1. tantalum niobium carbide (TaNbC) (P3m1), (11-20) slab, 7.8 Å thick: DFT-PBEsol average nearest-neighbor distance ⟨d<sub>NN</sub>⟩ 2.111 Å, film thickness (nucleus to nucleus) 6.069 Å, shortest interatomic distance 2.079 Å
2. wurtzite magnesium oxide (P6<sub>3</sub>mc), (11-20) slab, 9.9 Å thick: DFT (LDA) E<sub>vac</sub> − E<sub>VBM</sub> 6.02 eV; vs measured: MgO (Fm-3m): ionisation energy 9.1 eV (UPS)
3. β-iron monoboride: DFT-PBE mean atomic volume 7.9 A^3/atom; vs measured: volume 8.23 Å³/atom (300 K, diffraction)
4. cesium rubidium fluoride (CsRbF<sub>2</sub>) (R-3m): WC mean atomic volume 24.3 A^3/atom
5. sodium beryllium arsenide (NaBeAs) (P6<sub>3</sub>/mmc), (11-20) slab, 3.8 Å thick: SCAN E<sub>vac</sub> − E<sub>VBM</sub> 4.33 eV
6. AlGaAsSb (P3m1), (11-20) slab, 4.2 Å thick: DFT-HSE06 E<sub>vac</sub> − E<sub>VBM</sub> 5.84 eV
7. B<sub>2</sub>NAs (Pm), Si<sub>B</sub> center (site 6 of 6), with 16.7% silicon: WC DOS near E<sub>F</sub> (about ±0.4 eV) 0.166 states/eV per atom
8. sodium bismuth sulfide (R-3m), (11-20) slab, 4.0 Å thick: DFT-r2SCAN E<sub>vac</sub> − E<sub>VBM</sub> 5.05 eV
9. TiNiAl<sub>4</sub> intermetallic (Amm2), Al<sub>Ni</sub><sup>×</sup> center, 36 atoms/cell: DFT-PBEsol DOS near E<sub>F</sub> (about ±0.4 eV) 0.430 states/eV per atom
10. GaInPSb (R3m): PET-OMAD-S (machine-learned potential) mean atomic volume 26.9 A^3/atom
11. orthorhombic germanium monosulfide (Pnma), atomically thin sheet, layer count 2: GLLB-SC calculated band-gap energy 2.47 eV; vs measured: GeS (Pnma): band gap 1.6 eV (nanostructure, 60 layers, absorption edge)
12. GeSiN<sub>2</sub>O (Cc): DFT-PBEsol length of lattice vector a 9.145 Å, b 5.649 Å, length of lattice vector c 4.992 Å, ρ<sub>calc</sub> 3.728 g/cm3, average nearest-neighbor distance ⟨d<sub>NN</sub>⟩ 1.699 Å, lattice parameter β (conventional cell) 90.73 degrees
13. Al<sub>2</sub>PAs (R3m): PBE+D3(BJ) (remark: doubtful: it includes the strain energy of another functional's geometry) heat of formation -0.50 eV/atom
14. gadolinium iron antimonide (GdFe<sub>2</sub>Sb<sub>2</sub>) (I4/mmm), (101) slab, 3.8 Å thick: DFT-PBE (remark: doubtful) DOS near E<sub>F</sub> (about ±0.2 eV) 1.052 states/eV per atom, spin polarization near E<sub>F</sub> -26.65 %
15. L12-ordered PdFe<sub>3</sub>: SevenNet-l3i5 (machine-learned potential) mean atomic volume 13.0 A^3/atom; vs measured: volume 13.91 Å³/atom (diffraction)
16. NiAgAl<sub>2</sub> intermetallic (C2/m), (010) slab, 8.5 Å thick: DFT-PBE average nearest-neighbor distance ⟨d<sub>NN</sub>⟩ 2.538 Å, film thickness (nucleus to nucleus) 7.201 Å, shortest interatomic distance 2.418 Å
17. SnSi<sub>5</sub>C<sub>6</sub> (P31m), Ge<sub>Si</sub> center (site 2 of 2), substituted fraction x = 1/15: AM05 (remark: doubtful: it includes the strain energy of another functional's geometry) substitution energy 1.18 eV
18. sodium orthovanadate (I-42m), Vac<sub>V</sub><sup>×</sup> center, 32 atoms/cell: DFT-PBE total spin moment m<sub>s</sub> of the cell 1 μB, largest atomic spin magnetic moment 0.261 μB
19. aluminum indium nitride (AlInN<sub>2</sub>) (P-4m2): vdW-DF-C09 mean atomic volume 13.0 A^3/atom
20. GaAlB2N4 (Cm), Mg substituting for Ga, 1 in 4: DFT-r2SCAN (remark: doubtful: it includes the strain energy of another functional's geometry) substitution energy 1.41 eV
21. hafnium nickel silicide (HfNi<sub>2</sub>Si<sub>2</sub>) (I4/mmm), (100) slab, 9.3 Å thick: DFT-r2SCAN vacuum work function 4.71 eV
22. iron nickel boride (FeNiB<sub>2</sub>) (P2<sub>1</sub>/m): DFT-PBEsol DOS near E<sub>F</sub> (about ±0.2 eV) 0.427 states/eV per atom
23. lead germanide (PbGe<sub>7</sub>) (P3m1), Ge<sub>i</sub><sup>×</sup> center, supercell size: 32 atoms, chemical potential limit: Ge-rich: DFT-PBE E<sub>form</sub> 0.79 eV
24. MoNi intermetallic (P4/nmm), (101) slab, 10.9 Å thick: DFT-PBE average nearest-neighbor distance ⟨d<sub>NN</sub>⟩ 2.511 Å, film thickness (nucleus to nucleus) 9.753 Å, shortest interatomic distance 2.444 Å